Computed values

Crystal; Symmetry; System; Method; Remark; Result; experimental value
polar orthorhombic zirconium(IV) oxide; -; niobium on the zirconium site (NbZr), 12.5% Nb doping; DFT-PBEsol; -; net magnetic moment of the simulation cell (spin only) 1 Bohr magnetons; -
Fe3N; P6322; neutral Fe-on-N antisite, 24-atom cell, N-rich; SevenNet-0 (machine-learned potential); -; E_form 3.25 eV; -
MgF2; Pa-3; (001) surface, 4.9 Å film; DFT-PBEsol; -; CBM depth below vacuum 2.51 eV; -
TiNbSi4; Amm2, No. 38; (010) facet, 7.0 Å thick; DFT-PBEsol; -; DOS near EF (about ±0.2 eV) 0.487 states/eV per atom; -
H2NiO2; P-3m1; -; DFT-HSE06; -; computed energy band gap 4.77 eV; band gap 3.5 eV (powder, UV-Vis diffuse reflectance edge)
SnPb2Se2Te; C2/m; Sb substituting for Sn, 1 in 5; DFT (LDA); doubtful; substitutional energy 0.69 eV; -
Pt2Ga3; P-3m1, No. 164; (0001) facet, 15.8 Å thick; DFT-PBEsol; -; workfunction 4.46 eV; -
ordered In0.5Ga0.5Se; Cm, No. 8; two-dimensional (2D) nanosheet, 1 layer thick; HSE06@PBE; -; ionization potential (IP) 6.26 eV; -
ordered InP0.5Sb0.5; P3m1, No. 156; -; r²SCAN+D3(BJ); -; DOS near EF (about ±0.4 eV) 0.038 states/eV per atom; -
ordered Ta0.5Nb0.5C; P-6, No. 174; -; PET-OMat-S (machine-learned potential); doubtful: the cell's symmetry or starting geometry may have kept it from a lower structure; "Hill shear modulus 123.3 GPa; aggregate Young's modulus Y (VRH) 318.0 GPa; elastic constant C11 382.4 GPa; elastic constant C12 191.8 GPa; elastic constant C13 138.1 GPa; elastic constant C33 586.9 GPa"; -
Hf2SnS6; C2/m, No. 12; -; rev-vdW-DF2; -; heat of formation -1.29 eV per atom; -
InI (indium monoiodide); Cmcm, No. 63; tellurium on the iodine site (TeI), 1 in every 12 substituted; rev-vdW-DF2; -; "computed maximum gap around the Fermi energy 0.827 eV; computed HOMO-LUMO energy gap ΔEHL 0.000 eV"; -
HfO2; P42/nmc; (100) surface, 7.1 Å film; DFT (LDA); -; computed energy band gap 3.53 eV; bulk HfO2 (amorphous): band gap 5.7 eV (electron energy loss spectroscopy)
TaMoN2; P-3m1, No. 164; -; DFT-r2SCAN; -; DOS near EF (about ±0.4 eV) 0.379 states/eV per atom; -
Mg2PtSi; P63/mmc, No. 194; (10-10) facet, 7.4 Å thick; DFT-PBE; doubtful: it includes the strain energy of another functional's geometry; surface energy per unit area 1.42 J/m^2; -
Zr3C2N; Immm, No. 71; -; DFT-PBEsol; -; DOS near EF (about ±0.4 eV) 0.214 states/eV per atom; -
ZnInAlS4; R3m; (11-20) surface, 7.9 Å film; PET-MAD-S 1.6 (machine-learned potential); -; surface energy per unit area 0.43 J/m^2; -
GaAl3B2As6; Cm; -; DFT-PBE; -; "computed maximum gap around the Fermi energy 0.607 eV; computed HOMO-LUMO energy gap ΔEHL 0.607 eV"; -
ordered Hf0.25Zr0.75C; Pm-3m, No. 221; vanadium on the zirconium site, 1 in every 12 substituted; DFT-PBEsol; -; substitutional energy 1.82 eV; -
PbSi5GeC5; Cm; -; DFT-r2SCAN; -; "ρ 5.099 g cm⁻³; mean NN distance 1.961 Å; cell length a 14.71 Å; unit-cell edge length b 3.256 Å; lattice parameter c 6.691 Å; ∠(a, c) of the conventional cell 102.4 degrees"; -
TiSnS3Se; P3m1; neutral S vacancy (site 1 of 3), under +1.6% of biaxial strain in the (0001) plane, 24-atom cell, from the pure elements; PBE+D3(BJ); doubtful: the cells may differ in a second way, such as a distortion that only some of them made, so their differences needn't come from the stated change; E_form 1.84 eV; -
marcasite-type ruthenium diantimonide; Pnnm, No. 58; (010) facet, 6.7 Å thick; DFT-r2SCAN; -; workfunction 4.85 eV; -
CuGaS2 (copper thiogallate); R-3m, No. 166; germanium on the gallium site (GeGa), 1 in every 7 substituted; DFT-PBEsol; -; DOS near EF (about ±0.4 eV) 0.358 states/eV per atom; -
A15 Zr3Sn; -; germanium on the tin site (GeSn), 12.5% Ge doping; DFT-r2SCAN; -; DOS near EF (about ±0.4 eV) 1.208 states/eV per atom; -